{"compound": "NiAu2F8", "space_group": "C2/m, No. 12", "method": "DSH", "magnetic moment per atom [μB/atom]": 0.18}
{"compound": "alpha-Co", "space_group": "P6_3/mmc, No. 194", "method": "HSE", "remark": "doubtful: it relaxed to a cell whose proportions differ from the given one's by over 8%", "magnetic moment per atom [μB/atom]": 2.10, "lab value": "saturation moment per atom = 1.7 μB (hcp)"}
{"compound": "TaTi2N3", "space_group": "P6_3mc, No. 186", "system": "on the lattice of TaW2N3", "method": "vdW-DF-cx", "magnetic moment per atom [μB/atom]": 0.15}
{"compound": "Ba2Co2OSe2F2", "space_group": "I4/mmm, No. 139", "method": "GGA-PBEsol", "magnetic moment per atom [μB/atom]": 0.63}
{"compound": "TaCr2S6", "space_group": "C2/m, No. 12", "method": "r²SCAN-L", "magnetic moment per atom [μB/atom]": 0.56}
{"compound": "Y4TiAl5", "space_group": "P4/mmm, No. 123", "method": "HSE", "magnetic moment per atom [μB/atom]": 0.11}
{"compound": "MnCoNiZn", "space_group": "F-43m, No. 216", "method": "HSE", "magnetic moment per atom [μB/atom]": 1.52}
{"compound": "NbCoGa2", "space_group": "P4/mmm, No. 123", "system": "on the lattice of VCoGa2", "method": "WC", "magnetic moment per atom [μB/atom]": 0.05}
{"compound": "Sr2Fe2OS2Cl2", "space_group": "I4/mmm, No. 139", "system": "+2% uniaxial strain along [001], other dimensions held", "method": "HSE", "magnetic moment per atom [μB/atom]": 0.89}
{"compound": "CoWF6", "space_group": "R-3, No. 148", "method": "PBEsol+SOC", "magnetic moment per atom [μB/atom]": 0.13}
{"compound": "L10 CoPt", "space_group": "P4/mmm, No. 123", "system": "+2.4% uniaxial strain along [110]", "method": "BEEF-vdW", "magnetic moment per atom [μB/atom]": 1.16, "lab value": "unstrained CoPt (P4/mmm): net moment = 1.2 μB/atom"}
{"compound": "Ca2La4Mn2ON", "space_group": "I4/mmm, No. 139", "method": "HSE", "magnetic moment per atom [μB/atom]": 0.95}